Crystal & Symmetry & System & measured & Theory & Remark & Highest phonon wavenumber at q = 0 (without LO–TO splitting) [cm-1] \\
\hline
MgHg4STe4 & I-4m2 & at 3 GPa & - & DFT (PBEsol) & without LO-TO splitting & 288 \\
Rb2NaCaF6 & #225 & at 12 gigapascals & - & HISS & without LO-TO splitting & 562 \\
NbVC$_{2}$ & I4$_{1}$/amd & - & - & PET-OMat-S (machine-learned potential) & without LO-TO splitting & 623 \\
Cu2SnSiO6 & Pmm2 & +0.75% shear strain between [100] and [010] & - & r2SCAN meta-GGA & not the ground state; doubtful: it relaxed to a cell whose proportions differ from the given one's by over 8%; without LO-TO splitting & 960 \\
Zn$_{2}$HgCd$_{3}$Te$_{6}$ & P3m1 & - & - & DFT (PBEsol) & without LO-TO splitting & 187 \\
SnGeSiO$_{6}$ & P312 & ε$_{biax}$ = -3% in the (0001) plane & - & SevenNet-l3i5 (machine-learned potential) & without LO-TO splitting & 766 \\
CuPd$_{2}$Zn & Fm$\bar{3}$m & ε$_{biax}$ = -1.6% in the (110) plane & - & DFT (PBEsol) & without LO-TO splitting & 244 \\
ZrLiRbF$_{6}$ & P312 & - & - & PET-MAD-S 1.6 (machine-learned potential) & without LO-TO splitting & 569 \\
K3InP2 & Ibam & - & - & r2SCAN meta-GGA & without LO-TO splitting & 272 \\
Rb$_{2}$TeO$_{2}$F$_{4}$ & I4/m & - & - & r²SCAN+D3(BJ) & without LO-TO splitting & 838 \\
PtSnHfSe$_{6}$ & R3 & ε$_{biax}$ = -2.4% in the (0001) plane & - & r²SCAN+D3(BJ) & without LO-TO splitting & 240 \\
NiPdO$_{2}$ & R$\bar{3}$m & ε$_{biax}$ = +1% in the (0001) plane & - & WC & without LO-TO splitting & 633 \\
8H-ZnS & - & ε$_{biax}$ = -2.4% in the (10$\bar{1}$0) plane & unstrained ZnS (F-43m): highest zone-centre phonon = 277 cm⁻¹ (Raman scattering at room temperature) & MACE-MPA-0 (machine-learned potential) & without LO-TO splitting & 333 \\
Al$_{2}$ZnSe$_{4}$ & P$\bar{4}$2m & uniaxially strained by +1.5% along [110], zero transverse strain & - & r2SCAN meta-GGA & without LO-TO splitting & 402 \\
Cd$_{2}$P$_{2}$O$_{7}$ & C2/m & with the lattice vectors of Co$_{2}$P$_{2}$O$_{7}$ & - & r2SCAN meta-GGA & without LO-TO splitting & 1242 \\
AlGa$_{2}$AsN$_{2}$ & P3m1 & - & - & DFT (PBEsol) & without LO-TO splitting & 605 \\
half-Heusler PtTiGe & - & ε$_{biax}$ = +0.8% in the (001) plane & - & r2SCAN meta-GGA & without LO-TO splitting & 250 \\
LaH$_{2}$I & P$\bar{3}$m1 & shear strain of +1.8% between the [11$\bar{2}$0] and [0001] directions & - & PET-MAD-S 1.6+D3(BJ) (machine-learned potential) & without LO-TO splitting & 1026 \\
TiAg$_{4}$Te$_{4}$ & I$\bar{4}$2m & ε$_{biax}$ = -4.5% in the (110) plane, all other strains zero & - & r2SCAN meta-GGA & without LO-TO splitting & 276 \\
LiMgGaO3 & Imm2 & - & - & DFT (PBEsol) & without LO-TO splitting & 572 \\
Cd3ZnS3Te & P3m1 & - & - & Stillinger-Weber (force field) & without LO-TO splitting & 439 \\
MoPt2-type Pt$_{2}$W & - & P = 12 GPa & - & HSE06 hybrid DFT & without LO-TO splitting & 208 \\
SnAg$_{2}$STe$_{2}$ & Cmc2$_{1}$ & - & - & r2SCAN meta-GGA & without LO-TO splitting & 279 \\
ordered GaAs$_{0.6}$Sb$_{0.4}$ & R3m & - & - & DFT (PBEsol) & without LO-TO splitting & 254 \\